Calculated properties

We ran the study of doping limits (r2SCAN, against HSE06's band edges) on rhombohedral ScNbNi2Sn2 (R3m, rhombohedral) and found that its n-type doping limit below the conduction-band bottom is -0.28 eV, its p-type doping limit above the valence-band top is -0.07 eV and its lower doping limit is -0.28 eV.
When rhombohedral Y2S3 (R-3m, rhombohedral) is calculated with r2SCAN+rVV10, the volume is 25.3 Å³/atom. As measured, Y2S3 (P21/m) has a volume of 23.57 Å³/atom (293 K, diffraction).
We ran DFT-HSE06 on monoclinic Sn2GeF8 (C2/m, monoclinic) and found that its calculated band gap is 4.91 eV.
When rhombohedral Sb2TeSe2 (R3m, rhombohedral) is calculated with DFT-r2SCAN, the electronic permittivity by r2SCAN is 25.58.
When AlTaO4 (Pbcn) is calculated with r2SCAN+rVV10, the shear modulus is 144 GPa and the Young's modulus is 366 GPa.
When trigonal LaFeTeO6 (P312, trigonal) is calculated with r2SCAN+U, the shear modulus is 56 GPa and the Young's modulus is 148 GPa.
We ran DFT-r2SCAN on the (021) surface of PtSi15C16 (Cm) and found that its surface energy is 2.44 J/m2.
When the (11-22) surface plane of hexagonal Er5Si3 (P63/mcm, hexagonal) is calculated with DFT-r2SCAN, the surface energy is 1.34 J/m2.
We ran DFT-r2SCAN on the (001) surface plane of tetragonal Ti2N2F (I4/mmm, tetragonal) and found that its surface energy is 0.95 J/m2.
We ran r2SCAN+rVV10 on Sc11Ni4Cu9 (P4/mmm) and found that its volume is 15.8 Å³/atom.
We ran DFT-PBEsol on cubic perovskite BaNpO3 and found that its energy to lift an f electron into the empty bands, in the Hubbard-I limit is 5.4 eV.
We ran r2SCAN+rVV10 on the (01-18) surface plane of rhombohedral Y3ZrN4 (R-3m, rhombohedral) and found that its surface energy is 1.44 J/m2.
We ran DFT-r2SCAN on the (110) surface of ScAsS (P4/nmm) and found that its work function is 4.47 eV.
When monoclinic Sr3B2S6 (C2/c, monoclinic) is calculated with r2SCANh, the net magnetic moment is 0.00 μB/atom.
When cubic Y2Ni21B6 (Fm-3m, cubic) is calculated with DFT-r2SCAN, the net magnetic moment is 0.03 μB/atom.
When zircon-type ZrSiO4 is calculated with r2SCAN+rVV10, the mean electron effective mass is 3.20 m_e.
We ran DFT-r2SCAN on wurtzite ZnO and found that its electron mass in the lightest direction is 0.20 mₑ, its electron mass in the heaviest direction is 0.21 mₑ, its electrons' distance to the next band at their edge is 4.65 eV, its electrons' least distance to the next band, among the states near their edge is 4.51 eV, its distance from the electrons' edge to the other spin's is 0.00 eV and its hole mass in the lightest direction is 1.63 mₑ. When it is measured, the electron mass is 0.275 m_e (wurtzite, 6 K, cyclotron resonance) and the hole mass is 0.59 m_e (wurtzite).
We ran HISS on elpasolite Cs2LiYCl6 (Fm-3m, cubic) and found that its calculated band gap by HISS is 7.07 eV and its calculated excess of the least direct gap over the band gap by HISS is 0.00 eV. In experiments on it, the band gap is 7.5 eV (estimate from optical spectroscopy).
When KNb3O8 (Cmcm) is calculated with DFT-r2SCAN, the net magnetic moment is 0.00 μB/atom.
We ran DFT-r2SCAN on the (01-12) surface of Ag2In3 (P-3m1) and found that its work function is 4.15 eV.
We ran DFT-PBEsol on tetragonal Ta5GaSn2 (I4/mcm, tetragonal) and found that its density is 14.13 g/cm³, its energy above competing phases is 13 meV/atom and its states at Fermi level is 0.58 per eV per atom.
When the (110) surface plane of tetragonal ZnGa2GeAs4 (I-42m, tetragonal) is calculated with r2SCAN+rVV10, the semilocal electron affinity is 4.27 eV and the semilocal ionisation energy is 5.11 eV.
We ran DFT-HSE06 on monoclinic K2Mg2O3 (P21/c, monoclinic) and found that its calculated least direct gap is 4.63 eV.
When monoclinic Ag16Cd7SnSi8S32 (Cm, monoclinic) is calculated with r2SCANh, the net magnetic moment is 0.00 μB/atom.
When monoclinic Tl3Al13S21 (Cm, monoclinic) is calculated with the study of doping limits (r2SCAN, against HSE06's band edges), the n-type doping limit below the conduction-band bottom is 1.20 eV and the p-type doping limit above the valence-band top is 0.43 eV.
We ran r2SCAN+rVV10 on the (210) surface plane of tetragonal GaAlP2 (P-4m2, tetragonal) and found that its surface energy is 1.37 J/m2.
When the (101) surface plane of orthorhombic NaPt2Ga4 (Pnma, orthorhombic) (slab: large) is calculated with DFT-r2SCAN, the adsorption energy of H by r2SCAN is -0.009 eV.
When the (31-1) surface plane of monoclinic CaGa4O7 (C2/c, monoclinic) is calculated with DFT-r2SCAN (remark: with the H2O split), the adsorption energy of H2O on a metal or metalloid ion is -1.52 eV and the adsorption energy of H2O on a metal or metalloid ion less that of NH3 is -0.02 eV.
We ran DFT-r2SCAN on monoclinic Co16Ru47Cd (Cm, monoclinic) and found that its net magnetic moment is 0.00 μB/atom.
We ran r2SCAN, without spin-orbit coupling, over all directions on rhombohedral Ba3(AsO4)2 (R-3m, rhombohedral) and found that its mean electron effective mass is 0.44 m_e.
When tetragonal Ag8Mg15Al8GeTe32 (I-4, tetragonal) is calculated with DFT-r2SCAN, the density is 4.48 g/cm³, the energy above competing phases is 18 meV/atom and the cohesive energy is 3.10 eV/atom.
When the (210) surface plane of cubic TiTc2Sb (Fm-3m, cubic) is calculated with DFT-r2SCAN, the work function is 4.16 eV.